Simulation summary

Crystal  Space group  Case  Method  Remark  Result  lab value
MgGa₂SSe₃  P1  +2% uniaxial strain along [001]  PBEsol+D3  -  calculated band gap 2.0 eV  -
Hg2Al2SeTe3  C2  -  SG4  doubtful: it relaxed to a cell whose proportions differ from the given one's by over 8%  volume 27 Å³ per atom  -
Nb₄Mo₂Si₃Ge  Amm2  -  PBEsol  -  calculated band gap 0.0 eV  -
quaternary Heusler MnRhCoSn  -  -  PBEsol  -  magnetic moment 1.3 μB per atom  saturation moment per atom = 1.208 μB (5 K, SQUID magnetometry)